Calculated properties

crystal  space group  system  functional  remark  result  experiment
ordered Cs0.25K0.75Cl  Cmmm, No. 65  (010)-plane biaxial strain: +4.5%, cell clamped out of plane  HLE17  -  calculated VBM–CBM gap 6.28 eV  -
C1 N1 Ta1 V1  P-6m2, No. 187  -  DFT (r2SCAN)  -  mean atomic volume 11.6 Å^3/atom  -
Ba2ScSbO6  Fm-3m  +2.25% biaxial strain in the (001) plane  DFT (r2SCAN)  -  static ε_r 24.7  unstrained Ba2ScSbO6 (tetragonal): static permittivity = 24.3 (at 1 MHz)
SrY2O4  Fd-3m  -  SevenNet-l3i5 (machine-learned potential)  -  polycrystalline Poisson's ratio ν (Hill average) 0.334; longitudinal sound velocity v_l (polycrystalline) 5.930 km/s; S-wave velocity of the polycrystalline material 2.960 km/s; elastic-constant Debye temperature T_D 383.6 K  SrY2O4 (Pnma): longitudinal speed of sound = 6.175 km/s (polycrystal, 99% dense, ultrasonic pulse-echo), transverse speed of sound = 3.479 km/s (polycrystal, 99% dense, ultrasonic pulse-echo), Debye temperature = 471 K (polycrystal, from elastic constants, from room-temperature sound velocities, ultrasonic pulse-echo)
Ta1 W3  Cmcm, No. 63  -  DFT-PBEsol  -  average DOS within approximately ±0.2 eV of the Fermi level 0.367 states/eV per atom; G_VRH 133.7 GPa; E_VRH 348.3 GPa; polycrystalline Poisson's ratio ν (Hill average) 0.303; longitudinal sound velocity v_l (polycrystalline) 5.000 km/s; S-wave velocity of the polycrystalline material 2.659 km/s  -
Ga6 In1 P4 Sb3  Cm, No. 8  -  DFT (r2SCAN)  -  average nearest-neighbor distance at the 4-coordinate P site 2.430 Å  -
Hg1 S2 Sn1  R3m, No. 160  -  DFT-PBEsol  -  lowest zone-center optical phonon frequency (negative if imaginary) 22.07 cm⁻¹  -
HgGaAlTe2Se2  C2  -  DFT-PBEsol  doubtful  static ε_r 13.6  -
Hg1 Pb5 Te6  C2/m, No. 12  -  hybrid DFT (HSE06)  doubtful: the gap is so narrow that the bands may be crossed or inverted  calculated minimum direct band gap 1.021 eV  -
Co1 Cu1 Ti1  Cmcm, No. 63  -  DFT-PBEsol  -  bulk modulus 184 GPa  -
C1 Ge4 Sn1  I-4m2, No. 119  under 3 GPa  PBEsol+D3  -  average DOS within approximately ±0.2 eV of the Fermi level 0.239 states/eV per atom  -
As1 O4 P1  Cmcm, No. 63  -  DFT (r2SCAN)  -  formation energy from the elements -1.78 eV atom⁻¹  -
As2 B3 Ga1 P1 Sb1  Cm, No. 8  -  DFT-PBEsol  without LO-TO splitting  maximum zone-center phonon frequency (no LO-TO splitting) 661 cm⁻¹  -
GaAlBP3  Imm2  -  hybrid DFT (HSE06)  -  calculated minimum direct band gap 1.643 eV  -
B6 Mn1 Ti2  R-3m, No. 166  -  hybrid DFT (HSE06)  -  average DOS within approximately ±0.2 eV of the Fermi level 0.293 states/eV per atom; spin polarization P close to the Fermi level 78.63 %; largest atomic spin magnetic moment 3.737 μ_B  -
Al3 Pd1 Sr1  I4mm, No. 107  +2.25% shear deformation between [001] and [110]  PET-OMat-S (machine-learned potential)  without LO-TO splitting  maximum zone-center phonon frequency (no LO-TO splitting) 290 cm⁻¹  -
ReB2-type ruthenium diboride  P6_3/mmc, No. 194  under uniaxial strain of +1% in the [0001] direction  hybrid DFT (HSE06)  -  lowest zone-center optical phonon frequency (negative if imaginary) 180.8 cm⁻¹  -
MgZnSiO4  Cmc21  -  DFT (r2SCAN)  -  calculated VBM–CBM gap 3.91 eV  -
ordered In0.25Ga0.25Al0.5N  C2/m, No. 12  under 12 GPa  DFT (r2SCAN)  -  mean atomic volume 9.2 Å^3/atom  -
Cd1 S1 Se2 Zn2  Cm, No. 8  -  Stillinger-Weber (force field)  -  mean atomic volume 23.4 Å^3/atom  -
CdHgZn5S7  R3m  -  HSEsol  -  calculated minimum direct band gap 1.843 eV  -
Ag2 Sc1 Sn1  P4/mmm, No. 123  -  DFT-PBEsol  -  average DOS within approximately ±0.2 eV of the Fermi level 0.592 states/eV per atom; mean Fermi speed 5.176 10⁵ m/s; G_VRH 35.94 GPa; E_VRH 95.58 GPa; elastic tensor component C11 130.0 GPa; elastic tensor component C12 83.79 GPa  -
B2 Ba2 O6 Sr1  R-3m, No. 166  -  DFT-PBEsol  -  formation energy from the elements -2.91 eV atom⁻¹  -
vanadium diphosphide (VP2)  C2/m, No. 12  under uniaxial strain of +0.8% in the [001] direction  DFT (r2SCAN)  -  calculated VBM–CBM gap 0.00 eV  -
AgSn2  R-3m  -  DFT (r2SCAN)  -  ρ 7.471 g cm⁻³; avg. NN distance r_NN 2.937 Å; a 4.584 Å; c lattice constant 12.65 Å; average nearest-neighbor distance at the 8-coordinate Ag site 2.939 Å  -
SrZnSi  P63/mmc  -  DFT-PBEsol  -  mean atomic volume 23.1 Å^3/atom  -
lithium indium disulfide (LiInS2)  P-4m2, No. 115  -  DFT-PBEsol  -  formation energy from the elements -0.95 eV atom⁻¹  -
Ca1 Mn1 P2 Rh1  I-4m2, No. 119  under uniaxial strain of +0.5% in the [100] direction  DFT-PBEsol  -  calculated VBM–CBM gap 0.00 eV  -
Al1 Ga1 Zr1  P4/nmm, No. 129  -  hybrid DFT (HSE06)  doubtful: it includes the strain energy of another functional's geometry  formation energy from the elements -0.57 eV atom⁻¹  -
Mg2GeO4  Fd-3m  +3.6% uniaxial strain along [001], other dimensions held  rigid-ion Morse (force field)  -  strain energy per atom 9.739 meV per atom; uniaxial tensile stress (negative in compression) 7.876 GPa  -
As2 Ba1 Ca2 O1 Sr1  I4mm, No. 107  -  DFT (r2SCAN)  doubtful: two programs disagree under PBEsol; without LO-TO splitting  maximum zone-center phonon frequency (no LO-TO splitting) 347 cm⁻¹  -
Cr2 Mo1 N4 V1  P3m1, No. 156  (0001) biaxial strain, ε = +0.8%  MACE-MPA-0 (machine-learned potential)  -  strain energy per atom 1.864 meV per atom; average in-plane stress (σ_xx + σ_yy)/2 (tensile > 0) 4.113 GPa  -